Within HSE06@PBE, rocksalt BaS ((001) biaxial strain, ε = -1%) is found to have a calculated direct gap Eg,dir of 3.092 eV. In the lab, unstrained BaS (NaCl type, Fm-3m) shows a smallest direct gap of 3.94 eV (single crystal, 2 K, direct gap at X point).
Within GGA-PBEsol, AlB2-type VB₂ (+0.75% uniaxial strain parallel to [112̄0]) is found to have a lowest Γ-point phonon frequency excluding acoustic modes (imaginary reported as negative) of 478.4 cm^-1, an electron-phonon mass enhancement parameter λ of 0.310 and an electron mean free path λ (300 K) of 9.816 nm.
Within PET-OMAD-S (machine-learned potential), defect chalcopyrite HgGa2Se4 (I-4) is found to have a V/N of 25.3 Å^3/atom.
Within GGA-PBE, dolomite CaMgC2O6 (R-3) is found to have an electron effective mass m* of 1.99 m₀.
ordered AlP₀.₅As₀.₅ (P4̄m2) was studied in GGA-PBE, where its hole eff. mass (directional harmonic avg.) equals 0.281 m₀.
CoNi3Al4 (Im-3m) was studied in MEAM (force field), where its energy relative to the composition-weighted average of NiAl and CoAl in their Pm3̄m forms equals 45.25 meV atom⁻¹.
NbTiHf₂N₄ (I4̄m2) was studied in SevenNet-l3i5 (machine-learned potential), where its GH equals 103.7 GPa, its Young's modulus (Voigt–Reuss–Hill average) equals 275.8 GPa, its elastic constant C11 equals 473.8 GPa, its elastic constant C12 equals 196.4 GPa, its elastic constant C13 equals 150.6 GPa and its elastic constant C33 equals 485.8 GPa.
B20 PtAl (P213) was studied in LDA, where its electronic density of states near the Fermi level (within about 0.2 eV) equals 0.162 states/eV per atom.
TiWN2 (P-6m2) was studied in GGA-PBEsol (remark: doubtful), where its c-axis Drude plasma frequency equals 1.257 eV.
Within r²SCAN+SOC, WTaZr₂N₂ (P4mm) is found to have a V/N of 14.8 Å^3/atom.
Within GFN1-xTB (tight binding), zincblende BP (F4̄3m) (20 GPa) is found to have a calculated direct gap Eg,dir of 3.276 eV. Measurements on BP (F-43m) find a smallest direct gap of 4.25 eV (film, photo- and electroreflectance).
WTiC (R3m) was studied in GGA-PBEsol, where its lowest Γ-point phonon frequency excluding acoustic modes (imaginary reported as negative) equals 197.5 cm^-1.
GaP was studied in GGA-PBEsol, where its hole eff. mass (directional harmonic avg.) equals 0.206 m₀, its GH equals 52.70 GPa, its Young's modulus (Voigt–Reuss–Hill average) equals 130.9 GPa, its elastic constant C11 equals 134.1 GPa and its elastic constant C12 equals 59.89 GPa. When GaP (F-43m) is measured, the hole mass is 0.67 m_e (300 K), the shear modulus is 56.5 GPa, the Young's modulus is 142 GPa, the C11 is 142 GPa (293 K) and the C12 is 62 GPa (cubic).
Within GGA-PBEsol, CdLiP (F4̄3m) (cell parameters taken from LiZnP) is found to have an avg. NN distance rNN of 2.462 angstrom and an average Cd-site bond length (4 nearest neighbors) of 2.462 angstrom.
half-Heusler CoTiSb (F4̄3m) ((001) biaxial strain, ε = -1.2%) was studied in GW (G0W0 from PBE), where its calculated direct gap Eg,dir equals 2.132 eV.
Within r²SCAN, Ga₃Nb (I4/mmm) ((001) biaxial strain, ε = +0.75%) is found to have a ρ0λ along c of 44.02 10⁻¹⁶ Ω m², a strain-induced change in total energy of 1.852 meV atom⁻¹ and a mean in-plane normal stress in the tension-positive convention of 2.482 GPa.
fluorite-type SrCl₂ (Fm3̄m) (+3% (001) biaxial strain, out-of-plane dimension fixed) was studied in GW (G0W0 from LDA), where its calculated VBM–CBM gap equals 7.41 eV. Measurements on unstrained SrCl2 (Fm-3m) find a band gap of 7.5 eV.
ordered Ga₀.₅Sc₀.₅N (R3̄m) was studied in PET-MAD-S 1.6 (machine-learned potential), where its bulk modulus equals 229 GPa.
InFe₂V (Fm3̄m) was studied in GGA-PBEsol, where its formation energy from the elements equals 0.03 eV/atom.
ordered CuIn₀.₅Al₀.₅O₂ (R3̄m) was studied in GGA-PBEsol (remark: doubtful), where its static k value equals 9.6.
ordered KMg₀.₅Zn₀.₅F₃ (Fm3̄m) was studied in LDA, where its calculated VBM–CBM gap equals 5.72 eV.
MgZnO2 (P-4m2) (+1.6% biaxial strain in the (100) plane, other dimensions held) was studied in GGA-PBEsol, where its electron effective mass m* equals 0.25 m₀.
3C-SiC (F4̄3m) (+0.8% uniaxial strain parallel to [110]) was studied in HSE06@PBE, where its calculated direct gap Eg,dir equals 5.693 eV. Experiment gives unstrained SiC (cubic, F-43m) a smallest direct gap of 6.0 eV (300 K).
Within GGA-PBEsol, HAlO₂ (Pmn2₁) ((001) biaxial strain, ε = -1.5%) (remark: doubtful) is found to have a hole eff. mass (directional harmonic avg.) of 1.145 m₀.